First-principles data

Within DFT-PBEsol, MnB2VO6 (R-3) is found to have a V/N of 8.9 Å³/atom.
Within PBE+D3, ZnIn2S4 (I-4) is found to have a Debye characteristic temperature from elastic data of 258.4 K.
orthorhombic Pb2SrTi3O9 (Cmmm, No. 65) (at 4 GPa) was studied in GLLB-SC, where its calculated energy gap equals 3.22 eV.
Within PET-OMat-S (machine-learned potential), tetragonal GeSiO4 (I-4, No. 82) is found to have a V/N of 16.0 Å³/atom.
monoclinic SnSiO4 (P21, No. 4) was studied in DFT-PBE, where its V/N equals 15.3 Å³/atom.
trigonal TaSn4S10 (P-3m1, No. 164) (+1.6% axial strain along [1-100] at fixed cross-section) was studied in DFT (LDA), where its mean density of states in a window of roughly ±0.4 eV centred on EF equals 0.181 states/eV per atom.
hexagonal LaYSc2O6 (P-6m2, No. 187) (under uniaxial strain of +1% in the [1-100] direction) was studied in PET-OMAD-S (machine-learned potential), where its V/N equals 14.2 Å³/atom.
Within MS2, Sr2IrO4 (I4/mmm) is found to have a mean density of states in a window of roughly ±0.2 eV centred on EF of 0.534 states/eV per atom.
Within GW (G0W0@PBE), Cd2Ga2O5 (P-3m1) (at 4 GPa) is found to have a calculated energy gap of 1.57 eV.
Within DFT-PBEsol, trigonal RhCo4Ni (P3m1, No. 156) (at 4 GPa) is found to have a unit-cell edge length a of 2.503 Å, a lattice parameter c of 12.05 Å, a D_calc of 10.09 g/cm³, a nearest-neighbor distance averaged over all atoms of 2.435 Å, a shortest bond length from Rh to its first coordination sphere of 2.503 Å and a longest Rh bond length in the first coordination shell of 2.579 Å.
Within rev-vdW-DF2, Hf2S2SeTe (P3m1) is found to have a V/N of 24.7 Å³/atom.
Within PBE+D3, tetragonal PbSnO2 (P4mm, No. 99) (under uniaxial strain of -2% in the [001] direction) is found to have a calculated energy gap of 0.66 eV.
Within DFT-PBE, a sheet of WS2 is found to have an electron affinity of 3.87 eV.
wurtzite SiGe was studied in DFT-r2SCAN, where its V/N equals 21.3 Å³/atom.
monoclinic InAl3N4 (Cm, No. 8) was studied in DFT-PBE (remark: doubtful: it includes the strain energy of another functional's geometry), where its enthalpy of formation equals -0.97 eV per atom.
CoNi3Ge4 (Pm) (-3% uniaxial strain along [001]) was studied in DFT-PBEsol, where its longest Ni bond length in the first coordination shell equals 2.754 Å and its mean transverse strain ε_trans equals 1.055 %.
orthorhombic ZrV2TaSi8 (C222, No. 21) was studied in PET-OMat-S (machine-learned potential), where its isotropic shear modulus μ (Hill approximation) equals 110.4 GPa, its E_VRH equals 269.2 GPa, its Voigt-Reuss-Hill Poisson ratio ν_VRH equals 0.219, its vL (polycrystal) equals 7.277 km s⁻¹, its isotropic aggregate VS equals 4.366 km s⁻¹ and its Debye characteristic temperature from elastic data equals 592.4 K.
hexagonal Ba3BPO3 (P63/mmc, No. 194) was studied in DFT-PBEsol, where its V/N equals 21.6 Å³/atom. Experiment gives Ba3BPO3 (P63/mmc) a volume of 22.13 Å³/atom (diffraction).
hawleyite (CdS) (-0.75% biaxial strain parallel to (110)) was studied in DFT-PBE, where its orientationally averaged effective hole mass (harmonic average) equals 0.299 m₀. Experiment gives unstrained CdS (P63mc) a hole mass of 0.8 m_e (300 K).
Within mBJ, cubic perovskite CsPbF3 (under uniaxial strain of -1% in the [111] direction) is found to have a calculated minimum direct energy gap of 3.491 eV.
hexagonal PdCo2 (P63/mmc, No. 194) was studied in DFT-PBE, where its mean density of states in a window of roughly ±0.2 eV centred on EF equals 1.157 states/eV per atom, its spin polarisation of the electronic states near the Fermi level equals -78.64 % and its largest single-site spin moment (m_max) equals 1.900 μ_B.
Within PBE+D3(BJ), NaCl-type LaN (+2% biaxial strain parallel to (001)) is found to have a total energy per atom referenced to zero strain of 10.93 meV/atom and a direction-averaged in-plane stress σip (positive for tension) of 4.434 GPa.
Within rVV10, CdI2-type MgCl2 is found to have a minimum optical phonon frequency ω_min at the Γ point (imaginary modes negative) of 154.1 cm-1.
monoclinic PdNiGe2 (P21/c, No. 14) was studied in DFT-PBE, where its V/N equals 15.3 Å³/atom.